{"compound": "ordered Cd0.75Zn0.25S", "space_group": "No. 156", "system": "(0001) biaxial strain, ε = -2.4%", "method": "PET-OMAD-S (machine-learned potential)", "E_strained − E_unstrained [meV atom⁻¹]": 8.641, "mean in-plane stress (negative in compression) [GPa]": -2.501}
{"compound": "ScAlGa6O12", "space_group": "No. 1", "system": "(001)-plane biaxial strain: +1.5%, cell clamped out of plane", "method": "DFT (PBE)", "E_strained − E_unstrained [meV atom⁻¹]": 5.135, "mean in-plane stress (negative in compression) [GPa]": 4.867}
{"compound": "IrCo2", "space_group": "No. 156", "method": "SevenNet-0 (machine-learned potential)", "cell volume per atom [Å^3/atom]": 12.3}
{"compound": "rock-salt indium monophosphide", "method": "DFT (PBEsol)", "mean density of states in a window of roughly ±0.2 eV centred on E_F [states/eV per atom]": 0.528, "average band velocity magnitude at E_F [10⁵ m/s]": 7.472, "polycrystalline shear modulus in the Voigt-Reuss-Hill approximation [GPa]": 40.92, "E_VRH [GPa]": 105.9, "elastic modulus C11 [GPa]": 173.6, "elastic modulus C12 [GPa]": 41.96, "measured": "InP (F-43m): shear modulus = 34.3 GPa (isotropic average of measured elastic constants); InP (zincblende, F-43m): Young's modulus = 92 GPa (single crystal, 300 K, any direction within (111) plane, derived from measured elastic constants, ultrasound velocity)"}